When paraelectric TaLiO₃ is calculated with r2SCANh, the calculated band-gap energy is 4.64 eV. When TaLiO3 (R3c) is measured, the band gap is 4.71 eV (UV absorption edge).
We ran DFT (r2SCAN) on the magnesium aluminum oxide Mg₅Al₆O₁₄ (P1̄, triclinic) and found that its bulk modulus B_0 is 187 GPa.
We ran DFT (r2SCAN) on the (130) surface plane of lanthanum lutetium tungsten boride LaLuWB₆ (Pbam, orthorhombic) and found that its work function Φ is 3.17 eV.
When ZrTiO4 (P21) is calculated with hybrid DFT (HSE06), the calculated band-gap energy is 4.15 eV. In experiments on ZrTiO4 (alloy, Pbcn), the band gap is 3.65 eV (diffuse reflectance at room temperature).
We ran hybrid DFT (HSE06) on MoBO3 (P63/mmc) and found that its net magnetic moment μ is 0.00 μB/atom.
When TeSe (P1, triclinic) is calculated with hybrid DFT (HSE06), the calculated direct gap E_g^dir is 1.08 eV and the bandgap calculated with spin–orbit coupling (SOC) is 0.86 eV. Measurements on Se0.5Te0.5 (alloy, P3121) find an optical gap of 0.75 eV (approximate, nominal composition, optical absorption).
When Ni₂SiO₄ spinel (temperature: 300) is calculated with Boltzmann equation in the hybrid HSE06 (remark: without scattering by spins), the average lattice thermal conductivity at 300 K (HSE06) is 26.0 W/(m K), the κ_L along the lowest-κ direction at 300 K (HSE06, BTE) is 25.95 W/(m K) and the max/min LTC anisotropy at 300 K (DFT-HSE06 + BTE) is 1.00.
When Ga₅Mg₂Ba₂LiN₈ (P2/m, monoclinic) is calculated with DFT (r2SCAN), the calculated band-gap energy is 1.87 eV.
When the hafnium tantalum iron antimonide HfTa₄Fe₆Sb₅ (I4̄, tetragonal) is calculated with DFT (r2SCAN), the net magnetic moment μ is 0.06 μB/atom.
When tetragonal WMgSr₂O₆ is calculated with r2SCAN+U, the calculated density is 6.43 g/cm^3 and the ΔE vs. competing phases is -55 meV per atom.
We ran DFT (r2SCAN) on the scandium indium aluminum sulfide Sc₂In₃Al₃S₁₂ (P312, trigonal) and found that its calculated density is 2.40 g/cm^3, its ΔE vs. competing phases is 83 meV per atom and its E_coh per atom is 4.30 eV/atom.
When a (110)-oriented MoLiOCl₂F₃ surface (C2/m, monoclinic) is calculated with r2SCAN+rVV10, the specific surface energy is 0.13 J/m².
We ran DFT (r2SCAN) on WOBr4 (I4) and found that its V/N is 28.2 Å3/atom.
We ran hybrid DFT (HSE06) on clinopyroxene ZnSiO₃ and found that its calculated direct gap E_g^dir is 5.70 eV.
We ran DFT (r2SCAN) on the beryllium vanadium nitride Be₂VN₃ (Cmc2₁, orthorhombic) and found that its V/N is 8.6 Å3/atom.
We ran phonons at Γ and the response to a field (r2SCAN) on intermetallic TiAuAl (F4̄3m, cubic) (temperature: 300, bands: hse06, carriers: electrons, doping: 19) and found that its static dielectric constant used in AMSET is 26.4 and its effective energy of the polar optical phonons is 31 meV.
We ran DFT (r2SCAN) on a (210)-oriented beta-PbO₂ surface (P4₂/mnm, tetragonal) and found that its specific surface energy is 1.01 J/m².
When SnHgAgBa₄Sb (R3m, rhombohedral) is calculated with a fit to the RPA's screening (on r2SCAN's bands), the inverse screening length is 1.14 Å⁻¹.
We ran DFT (r2SCAN) on the (213̄0) surface plane of sodium lithium zinc oxide Na₃Li₃ZnO₄ (P6₃mc, hexagonal) and found that its specific surface energy is 0.58 J/m².
When NiCaSi₂O₆ clinopyroxene is calculated with r2SCAN+U (remark: without scattering by spins), the κ_L along a at 300 K (BTE, r2SCAN+U) is 6.86 W/(m K), the lattice thermal conductivity along the b axis at 300 K (BTE, r2SCAN+U) is 5.97 W/(m K), the κ_L along c at 300 K (r2SCAN+U, phonon BTE) is 10.32 W/(m K), the maximum directional κ_L at 300 K from the r2SCAN+U phonon Boltzmann transport equation is 10.50 W/(m K) and the average lattice thermal conductivity of the isotopically pure crystal at 300 K (BTE, r2SCAN+U) is 7.84 W/(m K).
We ran r2SCAN+U on the copper hafnium tantalum oxide Cu₃HfTa₃O₁₁ (Cc, monoclinic) and found that its calculated direct gap E_g^dir is 2.09 eV.
We ran the bands' velocities (r2SCAN, with PBEsol's spin-orbit correction) on YSn2 (Cmcm) (spin-orbit: if heavy) and found that its Drude plasma frequency from r2SCAN, SOC-corrected where applicable is 4.90 eV.
We ran hybrid DFT (HSE06) on LuAlTeO6 (P312) and found that its calculated band-gap energy is 5.50 eV.
When CdGeTe2 (Pnma) is calculated with r2SCAN+rVV10, the V/N is 32.6 Å3/atom.
When Sc(OCN)(OH)₂ (Ima2, orthorhombic) is calculated with hybrid DFT (HSE06), the high-frequency dielectric constant is 2.42, the lowest optical phonon frequency ω_opt(Γ) is -417 cm^-1 and the maximum zone-center phonon frequency with LO-TO splitting is 3896 cm^-1.
We ran Boltzmann equation in PET-MAD, on a structure that the potential relaxed and DFT didn't on MgB₁₂C₂ (Imma, orthorhombic) (temperature: 300) and found that its proportion of lattice thermal conductivity due to interband phonon tunnelling at 300 K (Boltzmann transport, machine-learned interatomic potential) is 2.01 %, its fraction of the scattering of heat-carrying phonons arising from four-phonon (4ph) processes at 300 K in a Boltzmann transport calculation with a machine learning interatomic potential (MLIP) is 7.2 %, its Λ_50 at 300 K (phonon BTE, MLIP) is 103.9 nm, its 300 K lattice thermal conductivity (LTC) along a from the Peierls–Boltzmann equation using a machine-learned potential is 36.82 W/(m K), its lattice thermal conductivity along the b axis at 300 K from the Boltzmann transport equation with a machine-learning potential is 23.36 W/(m K) and its lattice thermal conductivity κ_L in the c direction at 300 K from the phonon BTE with a machine learning interatomic potential is 31.60 W/(m K).
We ran hybrid DFT (HSE06) on intermetallic Ra₂Pb (Pnma, orthorhombic) and found that its calculated density is 7.27 g/cm^3 and its ΔE vs. competing phases is -61 meV per atom.
When Hf4InSnC2 (P-6m2) is calculated with DFT (r2SCAN), the V/N is 17.4 Å3/atom.
When PdTe₂Cl₆ (P1̄, triclinic) is calculated with hybrid DFT (HSE06), the calculated band-gap energy is 2.02 eV.
We ran r2SCANh, of the electrons alone, at long wavelengths on pre-perovskite TiPbO₃ (I4/m, tetragonal) and found that its birefringence Δn is 0.015 and its optical refractive index is 2.241. Experiment gives TiPbO3 (P4mm) a refractive index of 2.668 (ceramic, at 633 nm, 300 K, ellipsometry).
When the (100) surface plane of nickel beryllium silicide NiBeSi (Pnma, orthorhombic) (treated as non-magnetic) is calculated with DFT (PBEsol), the work function Φ is 4.63 eV.
When Mn3CoB4 (Imm2) is calculated with DFT (r2SCAN), the maximum on-site magnetic moment is 2.43 μ_B, the spontaneous magnetization is 1.29 T, the magnitude of the spin polarization at the Fermi level is 36 % and the energy of the lowest non-ferromagnetic order relative to the ferromagnetic state is 9 meV per magnetic atom.